Experiment gives the (0001) surface of Mg (P63/mmc) a work function of 3.86 eV (hcp, (0001) face). We ran rSCAN on the (0001) surface of hcp Mg (P63/mmc) (12.8 Å film) and found that its work function is 3.85 eV.

We ran PBEsol on the (10-10) face of CsTaTe3 (P63/mmc) (6.9 Å thick layer) and found that its surface energy is 0.11 J/m2.

When Hf2SSe3 (Pm) is calculated with r2SCAN+rVV10 (remark: doubtful: it includes the strain energy of another functional's geometry), the formation energy is -1.64 eV/atom.

When V_Mo^{0} in a sheet of MoSe2 (-1% in-plane biaxial strain, 36-atom supercell) is calculated with vdW-DF2 (remark: doubtful: the moment doesn't fit the electron count, so bands are partly filled on this k-mesh), the calculated widest gap near the Fermi level is 0.685 eV and the calculated gap between filled and empty levels is 0.000 eV.

When a free-standing 2D crystal of In3GaTe4 (Pm) (1-layer) is calculated with LDA (remark: doubtful), the electron affinity is 4.14 eV.

When SnSi5C4Ge2 (P3m1) is calculated with LDA, the density of states within about 0.4 eV of the Fermi level is 0.162 states/eV per atom.

We ran PBEsol on a (101) thin film of LiMgN (~12 Å thick) and found that its lattice constant a is 3.488 Å, its lattice constant b is 6.163 Å, its mean distance to the nearest neighbour is 2.086 Å and its height between the outermost atoms is 10.07 Å.

Experimentally, Sb2S3 (orthorhombic) has a band gap of 1.7 eV (0 K, approximate). We ran r2SCAN+D4 on Sb2S3 (R-3m) and found that its calculated band gap is 0.59 eV.

When N_O in rhombohedral LaAlO3 (R-3c) (N doping level: 8.33%) is calculated with RPBE, the net spin moment of the cell is 1 μB and the largest spin moment on one atom is 0.586 μB.

We ran RPBE on a free-standing 2D crystal of TaRhTe2S2 (remark: doubtful: it includes the strain energy of another functional's geometry) and found that its formation energy is -0.63 eV/atom.

We ran r2SCAN on the (11-20) face of In2GaAl2P5 (R3m) (4.0 Å thick layer) and found that its electron affinity is 3.59 eV.

In experiments on MgS (Fm-3m), the volume is 17.61 Å³/atom (diffraction). When MgS (P63mc) is calculated with SevenNet-0 (machine-learned potential), the volume is 23.1 Å³/atom.

When the (010) face of orthorhombic PdSn (3.9 Å thick layer) is calculated with PBEsol, the mean distance to the nearest neighbour is 2.678 Å, the distance between the film's outermost nuclei is 3.066 Å and the shortest distance between two atoms is 2.678 Å.

When a neutral As-on-Bi antisite in BiInAsSb (R3m) (28-atom cell, from the pure elements) is calculated with r2SCAN, the formation energy is -0.21 eV.

We ran HSE06@PBE on As_S in Cs2Na2TeS (P4mm) (1 of 4 replaced) and found that its calculated widest gap near the Fermi level is 1.068 eV, its calculated gap between filled and empty levels is 1.009 eV, its net spin moment of the cell is 1 μB and its largest spin moment on one atom is 0.258 μB.

We ran HSE06@PBE on HfGeSi4N8 (Pm) and found that its calculated band gap is 4.29 eV.